Compound  Space group  System  measured  Theory  Remark  Result
majindeite (Mg2Mo3O8)  -  Mg-site Ag (6-fold site), substitution level 1/4  -  HSE06  doubtful: a label or description may not fit the structure that was computed  calculated widest gap near the Fermi level 1.414 eV; calculated gap between filled and empty levels 0.000 eV
Mg1 Pb1 Se2  C2/m  -  -  HSE12s  -  calculated widest gap near the Fermi level 1.174 eV; calculated gap between filled and empty levels 1.174 eV
Mg1 Pb1 S1 Se1  P2/m  Se-site Sb, substitution level 1/8  -  r2SCAN+rVV10  -  calculated widest gap near the Fermi level 0.854 eV; calculated gap between filled and empty levels 0.000 eV
Ba2 La1 Nb1 O6  C2/m  Nb-site Mn, substitution level 1/4  -  DD-r2SCANH  -  calculated widest gap near the Fermi level 2.995 eV; calculated gap between filled and empty levels 1.100 eV; net spin moment of the cell 2 μB; largest spin moment on one atom 2.745 μB
Mg3 O4 V1  Pm-3m  vanadium-site Cr, substitution level 1/4  -  HSE06  -  calculated widest gap near the Fermi level 2.405 eV; calculated gap between filled and empty levels 2.405 eV; net spin moment of the cell 1 μB; largest spin moment on one atom 3.641 μB
Ca2 Ge1 P2  Cmc2_1  neutral P vacancy (5-fold site), cell size N_atoms = 30  -  HSE06  -  calculated widest gap near the Fermi level 0.380 eV; calculated gap between filled and empty levels 0.000 eV
Ag2 Cu1 Te4 V1  P-42m  -  -  HSE06  -  calculated widest gap near the Fermi level 1.198 eV; calculated gap between filled and empty levels 1.198 eV
3R-copper(I) aluminate  -  Cu-site Pb, 6.25% Pb doping  -  DD-r2SCANH  -  calculated widest gap near the Fermi level 1.726 eV; calculated gap between filled and empty levels 0.000 eV; net spin moment of the cell 1 μB; largest spin moment on one atom 0.080 μB
Se1 Te2 Zn3  Pmm2  -  -  HSE06  -  calculated widest gap near the Fermi level 1.895 eV; calculated gap between filled and empty levels 1.895 eV
Bi2 O12 S3  C2/c  O-site H (site 1 of 6), substitution level 1/24  -  vdW-DF-cx  -  calculated widest gap near the Fermi level 2.395 eV; calculated gap between filled and empty levels 0.916 eV
Hf1 Mn2 O6 Sn1  R3  Mn-site In (6-fold site), substitution level 1/8  -  mBJ  -  calculated widest gap near the Fermi level 2.168 eV; calculated gap between filled and empty levels 0.000 eV
alpha-silver gallium oxide  -  Ag-site Bi, substitution level 1/13  undoped AgGaO2 (R-3m): optical gap = 2.4 eV (powder, optical onset)  HSE06  -  calculated widest gap near the Fermi level 0.945 eV; calculated gap between filled and empty levels 0.899 eV; net spin moment of the cell 2 μB
chalcopyrite ZnSnP2  I-42d  -  band gap = 1.62 eV  evGW@r2SCAN  -  calculated widest gap near the Fermi level 1.583 eV; calculated gap between filled and empty levels 1.583 eV
Ag3 Br6 Cs1  P1  -  -  TASK  -  calculated widest gap near the Fermi level 3.435 eV
stannite Cu2CdSiTe4  -  Cd-site Co, substitution level 1/4  -  r2SCAN+rVV10  -  calculated widest gap near the Fermi level 0.302 eV; calculated gap between filled and empty levels 0.302 eV
Al2S3  I41md  Br substituting for S (3-fold site), 1 in 24  undoped Al2S3 (P61): band gap = 4.1 eV  r2SCAN+rVV10  -  calculated widest gap near the Fermi level 3.526 eV; calculated gap between filled and empty levels 0.000 eV